At the r2SCAN meta-GGA level, SrMg₅N₄ (P3̄m1) shows a heat of formation of -0.8 eV atom⁻¹.
According to r2SCAN+rVV10, Cs₂MgSiTe₄ (I4̄2m) has a heat of formation of -0.9 eV atom⁻¹.
At the r2SCAN meta-GGA level, Rb₄Au₃Sb₂ (P3̄m1) shows a heat of formation of -0.5 eV atom⁻¹.
According to r2SCAN+U, Mn2FeSbO6 (R3) has a heat of formation of -1.9 eV atom⁻¹.
According to DFT (PBE), SrNiSi₃ (I4mm) has a heat of formation of -0.5 eV atom⁻¹.
At the r2SCAN+rVV10 level, Cs₂NaYBi₂ (P4̄m2) shows a heat of formation of -0.7 eV atom⁻¹.
According to r2SCAN+rVV10, Ra₄BaS₅ (P6₃/mmc) has a heat of formation of -2.3 eV atom⁻¹.
At the r2SCAN meta-GGA level, KCo₃Se₃ (Immm) shows a heat of formation of -0.5 eV atom⁻¹.
At the r2SCAN meta-GGA level, Li₄Cu₂S₃ (P2/c) (nonmagnetic calculation) shows a heat of formation of -1.0 eV atom⁻¹.
According to r2SCAN meta-GGA, NaVCl₂F₄ (C2/m) has a heat of formation of -2.5 eV atom⁻¹.
At the r2SCAN+U+rVV10 level, K3Fe4Cl12 (P1) shows a heat of formation of -1.5 eV atom⁻¹.
At the r2SCAN meta-GGA level, MgPt4Hg2Zn (P4/mmm) shows a heat of formation of -0.4 eV atom⁻¹.
According to r2SCAN meta-GGA, K₄MnO₃I₂ (C2/m) has a heat of formation of -1.8 eV atom⁻¹.
At the rev-vdW-DF2 level, NaOs2O2Br6 (Immm) shows a heat of formation of -0.7 eV atom⁻¹.
Measurements on Rb2WCl6 (Fm-3m) find a formation enthalpy of -1429 kJ/mol (single crystal, 298 K). At the r2SCAN+U+rVV10 level, Rb₂WCl₆ (I4/mmm) shows a heat of formation of -1.7 eV atom⁻¹.
According to HSEsol, SrAl₂TeSe₃ (C2) has a heat of formation of -1.3 eV atom⁻¹.
According to r2SCAN meta-GGA, KPtO₂ (Cmcm) has a heat of formation of -1.1 eV atom⁻¹.
According to r2SCAN meta-GGA, LiCa₄C₆N₃ (R3m) has a heat of formation of -0.6 eV atom⁻¹.
At the r2SCAN meta-GGA level, TiBe2Si2 (P4/mmm) shows a heat of formation of 0.0 eV atom⁻¹.
According to r2SCAN+D4, IrSeI (P6₃mc) has a heat of formation of -0.2 eV atom⁻¹.
At the r2SCAN+rVV10 level, CuHgTeI (Pmc2₁) shows a heat of formation of -0.2 eV atom⁻¹.
Experimentally, FeF2 (P42/mnm) has a formation enthalpy of -705.8 kJ/mol (298.15 K). At the r2SCAN+U level, FeF₂ (P2/m) shows a heat of formation of -2.5 eV atom⁻¹.
At the r2SCAN meta-GGA level, C16 Zr₂Fe (nonmagnetic calculation) shows a heat of formation of 0.1 eV atom⁻¹.
At the r2SCAN meta-GGA level, NaBaW₂O₆ (P4/mmm) shows a heat of formation of -2.4 eV atom⁻¹.
According to r2SCAN+U, Li3Mn4O8 (R-3m) has a heat of formation of -2.0 eV atom⁻¹.
According to r2SCAN meta-GGA, Cs₂InBi (I4₁cd) has a heat of formation of -0.4 eV atom⁻¹.
According to r2SCAN meta-GGA, K₂NbHO₃ (I4mm) has a heat of formation of -2.1 eV atom⁻¹.
According to r2SCAN+rVV10, RaSi₂O₃S₂ (Cmc2₁) has a heat of formation of -2.4 eV atom⁻¹.
At the DFT (PBE) level, CaMnF₅ (C2/c) shows a heat of formation of -3.1 eV atom⁻¹.
Experiment gives Ti2Cu (I4/mmm) a formation enthalpy of -24.6 kJ/mol, or -0.08499 eV/atom (calorimetry). According to DFT (PBE), Ti₂Cu (I4/mcm) has a heat of formation of 0.0 eV atom⁻¹.
At the r2SCAN+rVV10 level, KCu2S2 (I4/mmm) shows a heat of formation of -0.7 eV atom⁻¹.
According to DFT (PBEsol), Zr₁₅O₂ (P3̄) has a heat of formation of -0.7 eV atom⁻¹.